DFT results

Task: estimate the rVV10 result for orthorhombic MoNi [#51].
Answer: mean atomic volume 13.5 Å³ per atom

Q: What does hybrid DFT (HSE06) give for orthorhombic BaNi2Si [#59]?
A: The mean atomic volume is 19.7 Å³ per atom.

Q: What does hybrid DFT (HSE06) give for NiAs-type NbS (-2% uniaxial strain along [1-100])?
A: The mean atomic volume is 15.1 Å³ per atom.
Experiment gives unstrained NbS (P63/mmc) a volume of 15.42 Å³/atom (diffraction).

Task: estimate the DFT-PBEsol result for rhombohedral ordered MgS0.25Se0.5Te0.25 [#160].
Answer: mean atomic volume 26.9 Å³ per atom

Task: estimate the DFT (r2SCAN) result for tetragonal HfNi2Si3 [#115].
Answer: mean atomic volume 14.7 Å³ per atom

Q: What does r2SCAN-L give for orthorhombic ordered Al0.75Ga0.25P0.5As0.5 [#38] (-1.6% uniaxial strain along [100])?
A: The mean atomic volume is 21.4 Å³ per atom.

Q: What does vdW-DF2 give for Sc3CuAl3Si2 [P-62m]?
A: The mean atomic volume is 17.6 Å³ per atom.

Q: What does DFT-PBEsol give for trigonal CoNi2Si6 [#164]?
A: The mean atomic volume is 12.7 Å³ per atom.